Simulation summary

CoO [P42/mmc] by DFT-PBE -> mean atomic volume 9.7 A^3/atom; vs experimental value: CoO (Fm-3m): volume = 9.68 Å³/atom (diffraction)
Te-I by DFT-PBEsol -> unit-cell edge length a 4.304 Å, c-axis lattice parameter 5.937 Å, mass density 6.675 g/cc; vs experimental value: a = 4.46, c = 5.95 Å (trigonal), density = 6.24 g/cm³ (hexagonal (trigonal symmetry), 298 K)
KBiZr2O6 [Pmm2], at 2.5 GPa by HSE06@PBE -> theoretical band gap 4.85 eV
Mo4Al2CO [P-3m1] by DFT-PBEsol -> D(EF) 0.761 states/eV per atom
beta-BiI, uniaxial strain ε = +1% along [100] by GLLB-SC -> theoretical direct band gap 1.090 eV; vs experimental value: BiI (C2/m): band gap = 0.14 eV (ARPES on cleaved)
Co3Cu2Si [P4_332] by DFT-PBE -> largest atomic spin magnetic moment 1.230 Bohr magnetons
ZrAl [P4/mmm], uniaxial strain ε = -1.6% along [001] by EAM (force field) -> total energy per atom referenced to zero strain 0.329 meV atom⁻¹, stress along the uniaxial loading direction (positive for tension) -0.291 GPa
CaPbPI [Pmm2] by PBE+D3(BJ) -> formation energy per atom -0.67 eV atom⁻¹
SnGePb6 [P-42m], +0.75% biaxial strain in the (001) plane by TPSS -> electronic DOS in a window of about ±0.2 eV centered on the Fermi energy 0.252 states/eV per atom
NiCuAl2 [P-6m2] by DFT-PBEsol -> electronic DOS in a window of about ±0.2 eV centered on the Fermi energy 0.389 states/eV per atom
WVS3Se [P3m1], uniaxial strain ε = +2% along [11-20] by PBE+D3(BJ) -> mean atomic volume 17.9 A^3/atom
RbPb2PBr2 [P-6m2], +2% biaxial strain in the (0001) plane, other dimensions held by PET-MAD-S 1.6 (machine-learned potential) -> frequency of the lowest Γ-point optical mode (negative values denote imaginary frequencies) 26.38 cm-1
SiSe2 [C2], biaxially strained by +1% in the (001) plane by DFT-PBEsol -> effective mass of electrons 0.48 mₑ
PtNiGe2 [P2_1/c], uniaxial strain ε = -2.4% along [001] by DFT-PBEsol -> maximum first-shell bond length around nickel 2.903 Å, average lateral strain 0.951 %
Sr2NCl [R-3m] by DFT-PBEsol -> mean atomic volume 22.5 A^3/atom; vs experimental value: volume = 22.81 Å³/atom (diffraction)
BaSrZrTiO6 [Pmm2], under uniaxial strain of -2.4% in the [001] direction, other dimensions fixed by LAK -> theoretical direct band gap 3.046 eV